At the DFT (r2SCAN) level, Ba2SrPbS4 [P2/m] (on the lattice of Ba2SrPbSe4) shows an average nearest-neighbour interatomic distance of 3.191 Å and an average distance from the S site to its 6 nearest neighbors of 3.220 Å.
At the RPA@r2SCAN level, Pt2S2SeTe [P3m1] shows an E_form of -0.4 eV per atom.
At the hybrid DFT (HSE06) level, CaSnS2 [P4/mmm, No. 123] shows a calculated E_g of 0.0 eV.
According to PET-OMAD-S (machine-learned potential), Nb3Ir [Pm-3n] has a Poisson's ratio ν_H in the Hill approximation of 0.318, a polycrystalline longitudinal elastic wave velocity v_l of 5.227 km/s, a v_t (polycrystal) of 2.701 km/s and a θ_D from the mean sound velocity of 352.0 K. When Nb3Ir (Pm-3n) is measured, the Debye temperature is 409 K (polycrystal, calorimetric, low-temperature specific heat).
According to DFT (r2SCAN), Ga5AlAs2Sb4 [P3m1, No. 156] (in the Ga5AlP2Sb4 lattice) (remark: without LO-TO splitting) has a maximum zone-center phonon frequency (no LO-TO splitting) of 347 1/cm.
At the PET-OMAD-S (machine-learned potential) level, MgGa2 [Fd-3m, No. 227] shows an E_form of -0.1 eV per atom. In experiments on MgGa2 (phase not stated), the formation enthalpy is -34.2 kJ/mol (referred to solid Mg and solid Ga).
At the HSE12s level, Hg2Ag3 [C2/m] shows a DOS within ~0.2 eV of E_F of 0.230 states/eV per atom.
According to hybrid DFT (HSE06), cubic calcium titanate has a calculated E_g of 3.4 eV. In the lab, CaTiO3 (Pnma) shows a band gap of 3.4 eV (ceramic, approximate).
At the revTPSS level, TiAu5 [P-62m, No. 189] shows a volume per atom of 17 Å³ per atom.
According to DFT (r2SCAN), Zn2CdHgS3Se [Pm] (-1.2% biaxial strain in the (001) plane) (remark: without LO-TO splitting) has a maximum zone-center phonon frequency (no LO-TO splitting) of 320 1/cm.
According to DFT-PBEsol, ordered Cd0.25Zn0.75Se [P-4m2, No. 115] ((110) in-plane biaxial strain of -1.5%) has a lowest zone-center optical phonon frequency (negative if imaginary) of 42.25 1/cm.
According to DFT-PBEsol, Sc2WN4 [Fddd, No. 70] (remark: without LO-TO splitting) has a maximum zone-center phonon frequency (no LO-TO splitting) of 935 1/cm.
At the GFN1-xTB (tight binding) level, ordered AlAs0.75Sb0.25 [P3m1, No. 156] shows a lowest zone-center optical phonon frequency (negative if imaginary) of -31.88 1/cm.
At the PBE0-1/3 level, ZnAlPS [R3m, No. 160] (under biaxial strain of +2% in the (10-10) plane, other dimensions fixed) shows a calculated E_g (direct) of 4.145 eV.
At the DFT-PBEsol level, Sc2Zn [I4/mmm, No. 139] (in the Hf2Zn lattice) shows a DOS within ~0.2 eV of E_F of 1.419 states/eV per atom, a mean Fermi velocity ⟨v_F⟩ of 1.835 10⁵ m/s, a Drude plasma energy ħω_p averaged over directions of 2.796 eV, a bare in-plane plasma frequency ω_p,ab of 2.745 eV, a free-carrier plasma energy in the c direction of 2.894 eV and a directionally averaged resistivity–mean free path product of 14.01 10⁻¹⁶ Ω m².
At the DFT-PBEsol level, ottemannite (tin sesquisulfide) (+1.5% strain along the [010] axis, no transverse cell relaxation) shows a lowest zone-center optical phonon frequency (negative if imaginary) of 30.44 1/cm.
According to GAM, RbNaSe [P4/nmm, No. 129] has a G_VRH of 10.11 GPa, a Young's modulus E in the Hill approximation of 25.59 GPa, a single-crystal elastic constant C11 of 35.21 GPa, a single-crystal elastic constant C12 of 5.92 GPa and a single-crystal elastic constant C13 of 13.26 GPa.
At the DFT (r2SCAN) level, BeHg3S2Te2 [R3m, No. 160] (remark: without LO-TO splitting) shows a maximum zone-center phonon frequency (no LO-TO splitting) of 582 1/cm.
At the optB86b-vdW level, Nb3WSn2 [Amm2, No. 38] (remark: doubtful: it includes the strain energy of another functional's geometry) shows an E_form of 0.0 eV per atom.
According to HSE06+BSE, CsKZrF6 [P312, No. 149] (under biaxial strain of -4.5% in the (10-10) plane, other dimensions fixed) has an E_b (lowest direct exciton) of 3.792 eV, an E_opt (first bright exciton) of 6.275 eV and an index of refraction n at a wavelength of 589 nm accounting for electron-hole attraction of 1.522.
According to hybrid DFT (HSE06), CdZn3S3Te [Cm, No. 8] has a minimum first-shell distance around Te of 2.577 Å and a maximum first-shell Te–neighbour separation r_max of 2.713 Å.
According to r2SCAN+D3(BJ), Sr2SCl2 [P-3m1, No. 164] (remark: doubtful: it relaxed to a cell whose proportions differ from the given one's by over 8%) has a lowest zone-center optical phonon frequency (negative if imaginary) of 80.61 1/cm.
At the vdW-DF3-opt2 level, Sc2InGaN4 [R3m, No. 160] shows a volume per atom of 11 Å³ per atom.
At the PET-MAD-S 1.6+D3(BJ) (machine-learned potential) level, In4AsPBi2 [I-4, No. 82] shows a bulk modulus K of 49 GPa.
At the DFT (r2SCAN) level, MgCd3SeTe3 [Pmm2, No. 25] shows a harmonic mean of the directional hole effective masses of 0.296 m₀.
According to AM05, ordered Al0.75In0.25Se [Pm-3m, No. 221] has a DOS within ~0.4 eV of E_F of 0.439 states/eV per atom, a frequency of the highest optical mode at Γ in the computed cell of 184.1 1/cm and a mixing energy relative to InSe and AlSe in the Fm-3m structure of 43.75 meV/atom.
At the DFT-PBEsol level, MgV2S4O2 [Cm, No. 8] shows a calculated E_g of 0.0 eV.
According to r2SCAN+SOC, Y2ScRh3 [P4/mmm, No. 123] has a volume per atom of 19 Å³ per atom.
According to HSE03, SrTi2N3 [Immm, No. 71] has a volume per atom of 12 Å³ per atom.
At the DFT-PBEsol level, MgCuZn2Se4 [I-42m, No. 121] shows a DOS within ~0.4 eV of E_F of 0.541 states/eV per atom, a G_VRH of 14.35 GPa, a Young's modulus E in the Hill approximation of 39.95 GPa, a single-crystal elastic constant C11 of 70.05 GPa, a single-crystal elastic constant C12 of 57.41 GPa and a single-crystal elastic constant C13 of 56.21 GPa.
According to r2SCAN+D3(BJ)-ATM+SOC, InSb3STe5 [Pm, No. 6] has a calculated E_g (direct) of 0.466 eV.
According to r2SCAN+rVV10, Pd4AuCuSn2 [Amm2, No. 38] has a volume per atom of 16 Å³ per atom.